In experiments on FeV (Pm-3m), the net moment is 0.41 μB/atom (roughly). DFT (r2SCAN) gives FeV (space group I4/mcm, #140) a net magnetization of 0.00 μB/atom. DFT (r2SCAN) gives In2Sc4O9 (space group P-3c1, #165) a bulk modulus B0 of 185 GPa. DFT (r2SCAN) predicts that AlPbF7 (space group P2_1, #4) has a bulk modulus B0 of 56 GPa. r²SCAN+rVV10 gives ZrAsF (space group P4/nmm, #129) a mean atomic volume of 19.6 Å³ per atom.